Calculated properties

formula & space group & case & functional & theoretical E$_{gap}$ [eV] & measured \\
\hline
Co$_2$PSi & Pmn2$_1$ & - & r2SCAN & 0.00 & - \\
Al$_2$MnO$_4$ spinel & - & - & r2SCAN+U+rVV10 & 3.66 & - \\
N-phase NaNbO$_3$ & - & - & HSE06 & 4.37 & NaNbO3 (Pbcm): band gap = 3.48 eV \\
KLi2Be3P3 & P-31m & - & r2SCAN+rVV10 & 1.65 & - \\
CaZn(CO3)2 & R32 & - & DD-RSH-CAM with spin-orbit coupling & 8.69 & - \\
As$_2$ClKO$_3$ & R3m & - & HSE06 & 4.93 & - \\
GaO$_4$P & I$\bar{4}$ & - & DD-r2SCANH with spin-orbit coupling & 9.64 & GaO4P (P3121): band gap = 7.1 eV \\
Be$_3$Cu$_2$S$_5$ & I$\bar{4}$m2 & - & PBE & 0.00 & - \\
As$_2$NiO$_6$ & P$\bar{3}$1m & - & HSE06 & 4.53 & - \\
B$_4$LiV$_3$Zn$_2$ & Pmmm & - & r2SCAN & 0.00 & - \\
AgBK$_2$Se$_4$ & P$\bar{1}$ & - & HSE06 & 2.17 & - \\
ZnIn2S4 & I-4 & start: r²SCAN & GW (G0W0@r2SCAN) & 3.02 & ZnIn2S4 (phase not stated): band gap = 2.2 eV \\
CdSbScTe & P3m1 & - & HSE06 & 0.73 & - \\
Fe$_5$O$_{10}$Pb$_2$ & C2/m & - & r2SCAN & 0.00 & - \\
Hg2SiO4 & I41/a & - & HSE06 & 4.16 & - \\
Cs$_2$HfP$_2$ & Ibam & - & PBE & 0.75 & - \\
BiPd$_2$Rb & R$\bar{3}$m & - & r2SCAN & 0.00 & - \\
P4O9 & R3m & - & r2SCAN+D4 & 6.62 & - \\
Li4NiFe3O8 & Cm & - & r2SCAN+U & 1.84 & - \\
CaCu$_2$Ge & P6$_3$/mmc & - & r2SCAN & 0.00 & - \\
B$_2$Lu$_4$O$_9$ & P2$_1$/m & - & HSE06 & 5.97 & - \\
BiKRa & F$\bar{4}$3m & - & r2SCAN+rVV10 & 0.69 & - \\
Al$_2$B$_4$Ca$_2$O$_{11}$ & P$\bar{1}$ & - & DD-r2SCANH & 9.33 & - \\
RbTl3Te4 & C2 & - & HSE06 & 0.36 & - \\